Crystal; Space group; Case; Functional; Remark; Result; experiment
Ag2Cd; R-3m; -; DFT (PBEsol); -; "e-ph resistivity at 300 K (I ∥ ab) 4.025 uOhm cm; phonon-limited electrical resistivity ρc at 300 K 3.333 uOhm cm; λe-ph 0.226; conduction-electron mean free path at 300 K 28.46 nm"; -
CuAl3; P4/mmm; -; DFT (PBEsol); -; "e-ph resistivity at 300 K (I ∥ ab) 3.579 uOhm cm; phonon-limited electrical resistivity ρc at 300 K 5.234 uOhm cm; λe-ph 0.331; conduction-electron mean free path at 300 K 19.30 nm"; -
CNTi2; No. 166; -; DFT (PBEsol); -; "e-ph resistivity at 300 K (I ∥ ab) 11.95 uOhm cm; phonon-limited electrical resistivity ρc at 300 K 12.27 uOhm cm; λe-ph 0.441; conduction-electron mean free path at 300 K 7.492 nm"; -
4H-Ag; P63/mmc; started as P63/mmc; DFT (r2SCAN); -; "e-ph resistivity at 300 K (I ∥ ab) 1.997 uOhm cm; phonon-limited electrical resistivity ρc at 300 K 1.877 uOhm cm; λe-ph 0.151; conduction-electron mean free path at 300 K 45.38 nm"; Ag (Fm-3m): resistivity 1.6 μΩ cm (bulk), resistivity 1.59 μΩ cm (bulk), electron–phonon coupling constant 0.1 (point-contact (transport-like) lambda, free-electron model, point-contact spectroscopy)
CaNi2Si2; No. 139; -; DFT (PBEsol); -; "e-ph resistivity at 300 K (I ∥ ab) 13.19 uOhm cm; phonon-limited electrical resistivity ρc at 300 K 11.69 uOhm cm; λe-ph 0.316; conduction-electron mean free path at 300 K 8.187 nm"; -
N3VW2; No. 187; on the lattice of Nb2VN3; DFT (r2SCAN); doubtful; e-ph resistivity at 300 K (I ∥ ab) 29.05 uOhm cm; -
Cu2LaSi2; No. 139; -; DFT (PBEsol); -; "e-ph resistivity at 300 K (I ∥ ab) 12.03 uOhm cm; phonon-limited electrical resistivity ρc at 300 K 11.58 uOhm cm; λe-ph 0.249; conduction-electron mean free path at 300 K 13.92 nm"; -
CaCu5; No. 191; -; DFT (PBEsol); -; "e-ph resistivity at 300 K (I ∥ ab) 7.082 uOhm cm; phonon-limited electrical resistivity ρc at 300 K 4.000 uOhm cm; λe-ph 0.201; conduction-electron mean free path at 300 K 17.33 nm"; -
hexagonal close-packed rhenium; -; at 2.5 GPa; DFT (r2SCAN); -; "e-ph resistivity at 300 K (I ∥ ab) 16.80 uOhm cm; phonon-limited electrical resistivity ρc at 300 K 12.03 uOhm cm; λe-ph 0.861; conduction-electron mean free path at 300 K 4.971 nm"; "Re (P63/mmc) at ambient pressure: electron–phonon coupling constant 0.46 (by McMillan's formula, McMillan formula from Tc and Debye temperature); Re (hcp, P63/mmc) at ambient pressure: resistivity 21.02 μΩ cm (single crystal, in the basal plane, 300 K), resistivity 17.63 μΩ cm (single crystal, along c, 300 K)"
Hf2N3Ta; No. 187; on the lattice of TaNb2N3; DFT (PBEsol); -; "e-ph resistivity at 300 K (I ∥ ab) 21.46 uOhm cm; phonon-limited electrical resistivity ρc at 300 K 39.60 uOhm cm; λe-ph 0.504; conduction-electron mean free path at 300 K 4.520 nm"; -
AsIn2N; No. 160; -; DFT (PBEsol); doubtful; "e-ph resistivity at 300 K (I ∥ ab) 57.55 uOhm cm; phonon-limited electrical resistivity ρc at 300 K 118.1 uOhm cm; λe-ph 0.302; conduction-electron mean free path at 300 K 9.078 nm"; -
AlInP2; No. 166; on the lattice of InGaP2; DFT (PBEsol); -; "e-ph resistivity at 300 K (I ∥ ab) 58.02 uOhm cm; phonon-limited electrical resistivity ρc at 300 K 41.69 uOhm cm; λe-ph 1.256; conduction-electron mean free path at 300 K 2.611 nm"; -
Cu2RhAg; P3m1; on the lattice of Ru2RhAg; DFT (PBEsol); -; "e-ph resistivity at 300 K (I ∥ ab) 11.02 uOhm cm; phonon-limited electrical resistivity ρc at 300 K 17.66 uOhm cm; λe-ph 0.383; conduction-electron mean free path at 300 K 8.663 nm"; -
epsilon-zirconium dihydride; No. 139; -; DFT (r2SCAN); -; "e-ph resistivity at 300 K (I ∥ ab) 14.70 uOhm cm; phonon-limited electrical resistivity ρc at 300 K 14.52 uOhm cm; λe-ph 0.212; conduction-electron mean free path at 300 K 14.55 nm"; -
fcc lanthanum; No. 225; +2% biaxial strain in the (001) plane; DFT (PBEsol); doubtful; "e-ph resistivity at 300 K (I ∥ ab) 95.02 uOhm cm; phonon-limited electrical resistivity ρc at 300 K 95.19 uOhm cm; λe-ph 3.066; conduction-electron mean free path at 300 K 0.846 nm"; "unstrained La (dhcp, P63/mmc): electron–phonon coupling constant 0.77 (0.9 K, phonon structure scaled by an ad hoc amplifying factor, tunnelling spectroscopy); unstrained La (fcc, Fm-3m): resistivity 65 μΩ cm (273.15 K, ideal resistivity, impurity part subtracted)"
hcp zinc; -; -; DFT (r2SCAN); -; "e-ph resistivity at 300 K (I ∥ ab) 5.797 uOhm cm; phonon-limited electrical resistivity ρc at 300 K 6.772 uOhm cm; λe-ph 0.437; conduction-electron mean free path at 300 K 16.92 nm"; resistivity 5.9 μΩ cm (hexagonal, single crystal, in the basal plane, 298 K), resistivity 6.1 μΩ cm (hexagonal, single crystal, along c, 298 K), electron–phonon coupling constant 0.38 (by McMillan's formula, from measured Tc with mu* = 0.13)
AuCu3-type In3Y; No. 221; -4.5% biaxial strain in the (001) plane, other dimensions held; DFT (PBEsol); -; "e-ph resistivity at 300 K (I ∥ ab) 8.883 uOhm cm; phonon-limited electrical resistivity ρc at 300 K 10.61 uOhm cm; λe-ph 0.331; conduction-electron mean free path at 300 K 13.30 nm"; unstrained In3Y (Pm-3m): resistivity 8 μΩ cm (single crystal, 295 K, four-wire resistance)
Nb2AlC MAX phase; P63/mmc; +3.6% uniaxial strain along [0001], other dimensions held; DFT (PBEsol); -; "e-ph resistivity at 300 K (I ∥ ab) 13.39 uOhm cm; phonon-limited electrical resistivity ρc at 300 K 62.73 uOhm cm; λe-ph 0.347; conduction-electron mean free path at 300 K 7.797 nm"; unstrained Nb2AlC (P63/mmc): resistivity 29 μΩ cm (300 K), resistivity 29.4 μΩ cm (ceramic)
HfWC; P3m1; -; DFT (r2SCAN); doubtful; "e-ph resistivity at 300 K (I ∥ ab) 89.78 uOhm cm; phonon-limited electrical resistivity ρc at 300 K 91.45 uOhm cm; λe-ph 0.203; conduction-electron mean free path at 300 K 6.770 nm"; -
Ta; Im-3m; -1% biaxial strain in the (001) plane; DFT (PBEsol); -; "e-ph resistivity at 300 K (I ∥ ab) 12.03 uOhm cm; phonon-limited electrical resistivity ρc at 300 K 12.57 uOhm cm; λe-ph 0.936; conduction-electron mean free path at 300 K 3.755 nm"; "unstrained Ta (Im-3m): resistivity 13.1 μΩ cm (293 K), electron–phonon coupling constant 0.69 (empirical, from tunnelling, Tc and specific heat); unstrained Ta (body-centered cubic, Im-3m): resistivity 13.5 μΩ cm (293 K)"
NbTa3; No. 123; on the lattice of NbMo3; DFT (PBEsol); -; "e-ph resistivity at 300 K (I ∥ ab) 10.33 uOhm cm; phonon-limited electrical resistivity ρc at 300 K 10.01 uOhm cm; λe-ph 0.894; conduction-electron mean free path at 300 K 4.306 nm"; -
AlTi; P63/mmc; -; DFT (PBEsol); -; "e-ph resistivity at 300 K (I ∥ ab) 32.15 uOhm cm; phonon-limited electrical resistivity ρc at 300 K 61.24 uOhm cm; λe-ph 0.843; conduction-electron mean free path at 300 K 2.628 nm"; "AlTi (P4/mmm): resistivity 31 μΩ cm (295 K); AlTi (phase not stated): resistivity 48.5 μΩ cm (fused sample)"
RuAl (ruthenium aluminide); No. 156; -; DFT (PBEsol); -; "e-ph resistivity at 300 K (I ∥ ab) 27.83 uOhm cm; phonon-limited electrical resistivity ρc at 300 K 50.67 uOhm cm; λe-ph 0.453; conduction-electron mean free path at 300 K 4.705 nm"; RuAl (Pm-3m): resistivity 14.3 μΩ cm (polycrystal, 300 K, van der Pauw)
fcc iridium; -; +3.6% uniaxial strain along [001], other dimensions held; DFT (PBEsol); -; "e-ph resistivity at 300 K (I ∥ ab) 5.541 uOhm cm; phonon-limited electrical resistivity ρc at 300 K 5.277 uOhm cm; λe-ph 0.461; conduction-electron mean free path at 300 K 7.408 nm"; "unstrained Ir (Fm-3m): resistivity 5.26 μΩ cm (300 K, electrical conductivity), resistivity 4.9 μΩ cm (293 K); unstrained Ir (fcc, Fm-3m): electron–phonon coupling constant 0.35"